When D022 NbGa3 (+1.6% [001] uniaxial strain, lateral dimensions fixed) is calculated with hybrid DFT (HSE06) (remark: without LO-TO splitting), the highest zone-center phonon frequency is 248 cm-1.

We ran DFT-PBEsol on tetragonal Fe5SiAs (P4/mmm) (remark: without LO-TO splitting) and found that its highest zone-center phonon frequency is 339 cm-1.

When rhombohedral LiFeO3 (R-3) is calculated with DFT-PBEsol (remark: without LO-TO splitting), the highest zone-center phonon frequency is 660 cm-1.

When tetragonal CaAuZn3 (I4mm) is calculated with hybrid DFT (HSE06) (remark: without LO-TO splitting), the highest zone-center phonon frequency is 184 cm-1.

When tetragonal Sr2NbO4 (I4/mmm) is calculated with DFT (r2SCAN) (remark: without LO-TO splitting), the highest zone-center phonon frequency is 626 cm-1.

When rocksalt CdS (uniaxial [001] strain of +1.5%) is calculated with hybrid DFT (HSE06) (remark: without LO-TO splitting), the highest zone-center phonon frequency is 137 cm-1. Experimentally, CdS (F-43m) has a highest zone-centre phonon of 246 cm⁻¹ (film, 4.1 nm, 100 K, in situ resonant Raman).

When orthorhombic Nb2WCN2 (Amm2) ([010], [001] shear strain component = +4.5%) is calculated with DFT (r2SCAN) (remark: without LO-TO splitting), the highest zone-center phonon frequency is 638 cm-1.

We ran DFT-PBEsol on tetragonal Ta2Ge (I4/mcm) (remark: without LO-TO splitting) and found that its highest zone-center phonon frequency is 304 cm-1.

When B2 RuAl (Pm-3m) (-0.75% biaxial strain in the (110) plane) is calculated with PET-MAD-S 1.6 (machine-learned potential) (remark: without LO-TO splitting), the highest zone-center phonon frequency is 336 cm-1.

When trigonal Li2Nb2Se3S (P3m1) (uniaxial [11-20] strain of -3%) is calculated with PET-OMAD-S+D3(BJ) (machine-learned potential) (remark: without LO-TO splitting), the highest zone-center phonon frequency is 413 cm-1.

When orthorhombic ThSeF2 (Pmmn) is calculated with SevenNet-0+D3(BJ) (machine-learned potential) (remark: without LO-TO splitting), the highest zone-center phonon frequency is 375 cm-1.

When tetragonal KrH2 (P4_2/mnm) is calculated with r2SCAN+rVV10 (remark: without LO-TO splitting), the highest zone-center phonon frequency is 4425 cm-1.

When TiCu2Al (Fm-3m) (-1.6% biaxial strain in the (001) plane) is calculated with EAM (force field) (remark: without LO-TO splitting), the highest zone-center phonon frequency is 251 cm-1.

When L21 FeCo2Ga (+1.5% [111] uniaxial strain, lateral dimensions fixed) is calculated with DFT (r2SCAN) (remark: without LO-TO splitting), the highest zone-center phonon frequency is 265 cm-1.

We ran DFT (r2SCAN) on cubic Al2RuPd (Fm-3m) (lattice parameters set to Hf2RuPd values) (remark: without LO-TO splitting) and found that its highest zone-center phonon frequency is 181 cm-1.

We ran DFT (r2SCAN) on chalcopyrite ZnGeSb2 (I-42d) (remark: without LO-TO splitting) and found that its highest zone-center phonon frequency is 227 cm-1.